{"formula": "Fe5Si2B", "sg": "I4/mcm", "xc": "r2SCAN", "highest magnetic moment on any atom [μ_B]": 2.34, "volume magnetization μ_0M [T]": 0.00, "absolute DOS spin polarization at E_F [%]": 0.00, "energetic preference for ferromagnetism over the lowest-lying alternative ordering [meV per magnetic atom]": -5}
{"formula": "MgFe₂O(PO₄)₂", "sg": "Pnma", "xc": "r2SCAN+U", "highest magnetic moment on any atom [μ_B]": 4.00, "volume magnetization μ_0M [T]": 0.00, "energetic preference for ferromagnetism over the lowest-lying alternative ordering [meV per magnetic atom]": -87}
{"formula": "Pr2CuFeO6", "sg": "P21/c", "xc": "r2SCAN+U", "remark": "4f moments left out", "highest magnetic moment on any atom [μ_B]": 3.77, "volume magnetization μ_0M [T]": 0.30, "energetic preference for ferromagnetism over the lowest-lying alternative ordering [meV per magnetic atom]": -190}
{"formula": "Heusler Ni2MnSb", "sg": "Fm-3m", "measured": "saturation moment per atom 0.805 μB (low-temperature magnetization)", "xc": "r2SCAN", "highest magnetic moment on any atom [μ_B]": 3.86, "volume magnetization μ_0M [T]": 0.92, "absolute DOS spin polarization at E_F [%]": 19.8, "energetic preference for ferromagnetism over the lowest-lying alternative ordering [meV per magnetic atom]": 8}
{"formula": "VMnCoGa", "sg": "P4̄3m", "measured": "VMnCoGa (alloy, Fm-3m): saturation moment per atom 0.0925 μB (5 K, magnetization)", "xc": "r2SCAN", "highest magnetic moment on any atom [μ_B]": 2.65, "volume magnetization μ_0M [T]": 0.01, "absolute DOS spin polarization at E_F [%]": 70}
{"formula": "Cu₃SiO₄", "sg": "P4/n", "xc": "r2SCAN+U", "highest magnetic moment on any atom [μ_B]": 0.69, "volume magnetization μ_0M [T]": 0.00, "energetic preference for ferromagnetism over the lowest-lying alternative ordering [meV per magnetic atom]": -3}
{"formula": "Ti₈O₁₃", "sg": "R3̄", "xc": "r2SCAN+U", "highest magnetic moment on any atom [μ_B]": 0.63, "volume magnetization μ_0M [T]": 0.00, "energetic preference for ferromagnetism over the lowest-lying alternative ordering [meV per magnetic atom]": -7}
{"formula": "CrP₂O₇", "sg": "P2₁", "xc": "HSE06", "highest magnetic moment on any atom [μ_B]": 1.68, "volume magnetization μ_0M [T]": 0.19, "energetic preference for ferromagnetism over the lowest-lying alternative ordering [meV per magnetic atom]": 1}
{"formula": "Ni₄Ta₂O₉", "sg": "Pbcn", "xc": "r2SCAN", "highest magnetic moment on any atom [μ_B]": 1.61, "volume magnetization μ_0M [T]": 0.00, "energetic preference for ferromagnetism over the lowest-lying alternative ordering [meV per magnetic atom]": -22}
{"formula": "β-CrAsO₄", "xc": "r2SCAN+U", "remark": "the magnetic order is undecided", "highest magnetic moment on any atom [μ_B]": 2.41, "volume magnetization μ_0M [T]": 0.52, "energetic preference for ferromagnetism over the lowest-lying alternative ordering [meV per magnetic atom]": 0.0}
{"formula": "Lu₂Cu(SO₄)₂(TeO₃)₂", "sg": "P1̄", "xc": "r2SCAN+rVV10", "highest magnetic moment on any atom [μ_B]": 0.69, "volume magnetization μ_0M [T]": 0.00, "energetic preference for ferromagnetism over the lowest-lying alternative ordering [meV per magnetic atom]": -1}
{"formula": "Mn₂Co₃Si", "sg": "P3̄m1", "xc": "r2SCAN", "highest magnetic moment on any atom [μ_B]": 3.05, "volume magnetization μ_0M [T]": 1.58, "absolute DOS spin polarization at E_F [%]": 100, "energetic preference for ferromagnetism over the lowest-lying alternative ordering [meV per magnetic atom]": 75}
{"formula": "PtVO₄", "sg": "I4₁md", "xc": "r2SCAN+U", "highest magnetic moment on any atom [μ_B]": 0.88, "volume magnetization μ_0M [T]": 0.00, "energetic preference for ferromagnetism over the lowest-lying alternative ordering [meV per magnetic atom]": -4}
{"formula": "Sc₂Mn₃Cu₉Sb₇", "sg": "P6̄", "xc": "r2SCAN", "remark": "the magnetic order is undecided", "highest magnetic moment on any atom [μ_B]": 4.20, "volume magnetization μ_0M [T]": 0.00, "absolute DOS spin polarization at E_F [%]": 0.00, "energetic preference for ferromagnetism over the lowest-lying alternative ordering [meV per magnetic atom]": -103}
{"formula": "Mn₂Ni", "sg": "Pnma", "xc": "r2SCAN", "highest magnetic moment on any atom [μ_B]": 3.70, "volume magnetization μ_0M [T]": 0.00, "absolute DOS spin polarization at E_F [%]": 0.00, "energetic preference for ferromagnetism over the lowest-lying alternative ordering [meV per magnetic atom]": -59}
{"formula": "Mn₁₁Ge₈", "sg": "Pnma", "measured": "saturation moment per atom 0.029 μB (Mn11Cr8 type, ferromagnetic state above 150 K)", "xc": "r2SCAN", "highest magnetic moment on any atom [μ_B]": 3.58, "volume magnetization μ_0M [T]": 1.42, "absolute DOS spin polarization at E_F [%]": 11, "energetic preference for ferromagnetism over the lowest-lying alternative ordering [meV per magnetic atom]": 17.4}
{"formula": "MnTi₂O₅", "sg": "Cmcm", "xc": "HSE06", "highest magnetic moment on any atom [μ_B]": 4.10, "volume magnetization μ_0M [T]": 0.00, "energetic preference for ferromagnetism over the lowest-lying alternative ordering [meV per magnetic atom]": -17}
{"formula": "CoTiO₃", "sg": "R3c", "measured": "CoTiO3 (ilmenite, R-3): ordered moment 3.08 μB (for Co, 1.5 K, neutron powder diffraction)", "xc": "r2SCAN+U", "highest magnetic moment on any atom [μ_B]": 2.57, "volume magnetization μ_0M [T]": 0.00, "energetic preference for ferromagnetism over the lowest-lying alternative ordering [meV per magnetic atom]": -10}
{"formula": "CuMnO2", "sg": "C2/m", "measured": "ordered moment 3.03 μB (for Mn, roughly, at 4 K, by neutron diffraction, on a powder)", "xc": "r2SCAN", "highest magnetic moment on any atom [μ_B]": 3.26, "volume magnetization μ_0M [T]": 0.00, "energetic preference for ferromagnetism over the lowest-lying alternative ordering [meV per magnetic atom]": -49}
{"formula": "Cs2V3O8", "sg": "P4bm", "xc": "r2SCAN", "remark": "the magnetic order is undecided", "highest magnetic moment on any atom [μ_B]": 0.62, "volume magnetization μ_0M [T]": 0.05, "energetic preference for ferromagnetism over the lowest-lying alternative ordering [meV per magnetic atom]": 0.0}
{"formula": "MnFeIn₂", "sg": "P4/mmm", "xc": "r2SCAN", "highest magnetic moment on any atom [μ_B]": 3.79, "volume magnetization μ_0M [T]": 0.00, "absolute DOS spin polarization at E_F [%]": 0.00, "energetic preference for ferromagnetism over the lowest-lying alternative ordering [meV per magnetic atom]": -62}
{"formula": "In₃VO₆", "sg": "R3", "xc": "r2SCAN+U", "highest magnetic moment on any atom [μ_B]": 1.56, "volume magnetization μ_0M [T]": 0.00, "energetic preference for ferromagnetism over the lowest-lying alternative ordering [meV per magnetic atom]": -2}
{"formula": "La₂Zn₂Cl", "sg": "R3̄m", "xc": "r2SCAN", "remark": "the magnetic order is undecided", "highest magnetic moment on any atom [μ_B]": 0.07, "volume magnetization μ_0M [T]": 0.06, "absolute DOS spin polarization at E_F [%]": 3}
{"formula": "GdMnO3", "sg": "Pnma", "xc": "r2SCAN+U", "highest magnetic moment on any atom [μ_B]": 6.85, "volume magnetization μ_0M [T]": 0.60, "energetic preference for ferromagnetism over the lowest-lying alternative ordering [meV per magnetic atom]": -11}
{"formula": "cubic Laves phase ScCo₂", "xc": "r2SCAN", "highest magnetic moment on any atom [μ_B]": 1.53, "volume magnetization μ_0M [T]": 0.60, "absolute DOS spin polarization at E_F [%]": 61, "energetic preference for ferromagnetism over the lowest-lying alternative ordering [meV per magnetic atom]": 72}
{"formula": "Ti6TlSb", "sg": "Pm-3", "xc": "r2SCAN", "highest magnetic moment on any atom [μ_B]": 0.70, "volume magnetization μ_0M [T]": 0.00, "absolute DOS spin polarization at E_F [%]": 0.00, "energetic preference for ferromagnetism over the lowest-lying alternative ordering [meV per magnetic atom]": -8}
{"formula": "LuZnFeO₄", "sg": "R3m", "xc": "HSE06", "highest magnetic moment on any atom [μ_B]": 3.91, "volume magnetization μ_0M [T]": 0.00, "energetic preference for ferromagnetism over the lowest-lying alternative ordering [meV per magnetic atom]": -163}
{"formula": "MgCo", "sg": "Fd3̄m", "xc": "r2SCAN", "highest magnetic moment on any atom [μ_B]": 1.99, "volume magnetization μ_0M [T]": 0.61, "absolute DOS spin polarization at E_F [%]": 51, "energetic preference for ferromagnetism over the lowest-lying alternative ordering [meV per magnetic atom]": 74}
{"formula": "Ba2MnO4", "sg": "I4/mmm", "xc": "r2SCAN+U", "highest magnetic moment on any atom [μ_B]": 2.62, "volume magnetization μ_0M [T]": 0.00, "energetic preference for ferromagnetism over the lowest-lying alternative ordering [meV per magnetic atom]": -27}
{"formula": "LiCdFeF₆", "sg": "P3̄1c", "xc": "HSE06", "remark": "the magnetic order is undecided", "highest magnetic moment on any atom [μ_B]": 4.12, "volume magnetization μ_0M [T]": 0.00, "energetic preference for ferromagnetism over the lowest-lying alternative ordering [meV per magnetic atom]": -1}
{"formula": "Sc₅Ni₂Bi", "sg": "I4/mcm", "xc": "r2SCAN", "remark": "the magnetic order is undecided", "highest magnetic moment on any atom [μ_B]": 0.18, "volume magnetization μ_0M [T]": 0.08, "absolute DOS spin polarization at E_F [%]": 27, "energetic preference for ferromagnetism over the lowest-lying alternative ordering [meV per magnetic atom]": 0.0}
{"formula": "Mo₂Fe₂₁C₆", "sg": "Fm3̄m", "xc": "r2SCAN", "highest magnetic moment on any atom [μ_B]": 2.91, "volume magnetization μ_0M [T]": 1.74, "absolute DOS spin polarization at E_F [%]": 75, "energetic preference for ferromagnetism over the lowest-lying alternative ordering [meV per magnetic atom]": 38}